cubic Na2S / B3LYP / ΔHf -1.3 eV/atom; vs experimental value: formation enthalpy -364.8 kJ/mol, or -1.26 eV/atom (298 K)
rhombohedral BiI3 (R-3) / revPBE+D3 / ΔHf -0.4 eV/atom; vs experimental value: formation enthalpy -151 kJ/mol (298 K)
orthorhombic perovskite TbScO3, on the r2SCAN structure / PBE0 (remark: 4f levels left out) / computed lowest direct bandgap 7.10 eV; vs experimental value: TbScO3 (Pnma): band gap 5.61 eV (film, ellipsometry)
CdCl2-type CoCl2 (R-3m), on the r2SCAN+U+rVV10 structure / HSE06 hybrid DFT (remark: on the structure from r²SCAN+U+rVV10, of the electrons alone, at long wavelengths) / n 1.85 / optical anisotropy Δn 0.192; vs experimental value: refractive index 1.51 (at 630 nm)
UAs2 (P4/nmm) / HSE06+D3 / spin moment per U atom 1.87 μ_B; vs experimental value: ordered moment 1.6 μB (tetragonal, for U, neutron diffraction)
NiNb2O6 (Pbcn) / PBE0 / ΔHf -2.5 eV/atom
pyrope (Mg3Al2Si3O12), on the r2SCAN structure / HISS / computed lowest direct bandgap 8.33 eV; vs experimental value: band gap 8.7 eV (pyrope, 300 K, normal-incidence specular reflectance)
double perovskite Sr2InNbO6 (P21/c) / B3LYP / total (electronic + ionic) dielectric constant 28; vs experimental value: Sr2InNbO6 (phase not stated): static permittivity 26 (ceramic, microwave frequency)